HSE06+D3 predicts that In3Al2BiSb4 in R3m, rhombohedral has a net magnetic moment μ of 0.00 μ_B/atom.
the Boltzmann equation for a metal (r2SCAN, scaled by Ziman's formula, with PBEsol's spin-orbit correction) predicts that Ca3TlN in Pm-3m, cubic (spin-orbit: if heavy) has a r2SCAN Ziman electron-phonon resistivity at 77 K, SOC-corrected where applicable of 9.04 micro-ohm cm.
Boltzmann equation in PET-MAD, on a structure that the potential relaxed and DFT didn't predicts that Be2SeS in R3m, rhombohedral (temperature: 300) has a coherence (tunnelling) conductivity normalised to total κL at 300 K (BTE, MLIP force constants) of 0.22 %, a Γ_4ph/Γ_total of heat-carrying modes (300 K, BTE, ML potential) of 4.5 %, a MFP below which phonons contribute 50% of κ_lat at 300 K (ML potential, BTE) of 144.4 nm, a κL along a at 300 K (MLIP, BTE) of 83.89 W/(m·K), a κ_lat along the b axis at 300 K from the phonon Boltzmann equation with a machine-learned potential of 83.89 W/(m·K) and a lattice thermal conductivity along [001] at 300 K obtained by solving the BTE with MLIP force constants of 54.23 W/(m·K).
HSE06 hybrid DFT predicts that NaSbTeO6 in Pnn2, orthorhombic has a calculated smallest direct band-gap energy Eg,dir of 3.51 eV.
r2SCANh predicts that Cs2LiTaO4 in Cmc21, orthorhombic has a low-frequency dielectric constant of 8.6.
r2SCAN meta-GGA predicts that Mg2ZnBN3 in P63/mmc, hexagonal has a formation energy from the elements of -0.88 eV/atom.
When VBO3 (R-3c) is measured, the net moment is 0.362 μB/atom (from static magnetisation). r2SCAN+U gives calcite-type VBO3 a net magnetic moment μ of 0.40 μ_B/atom.
r2SCAN meta-GGA gives Ac2Sn2O7 in Fd-3m (temperature: 300, grain: 20) a κL,c(300 K) from DFT (r2SCAN) + phonon BTE of 6.82 W/(m·K).